{"compound": "NiAl", "space_group": "C2/m", "system": "+2% biaxial strain in the (010) plane", "observed": "unstrained NiAl (Pm-3m): volume = 11.96 Å³/atom (diffraction)", "method": "DFT-LDA", "volume per atom [Å³ per atom]": 12.1}
{"compound": "ZrSi4GeN8", "space_group": "No. 82", "system": "biaxially strained by +1.6% in the (001) plane, cell otherwise fixed", "method": "r2SCAN meta-GGA", "⟨d_NN⟩ [angstrom]": 1.781, "minimum distance from Ge to its nearest neighbors [angstrom]": 1.924, "distance from germanium to the furthest atom in its first coordination sphere [angstrom]": 1.924}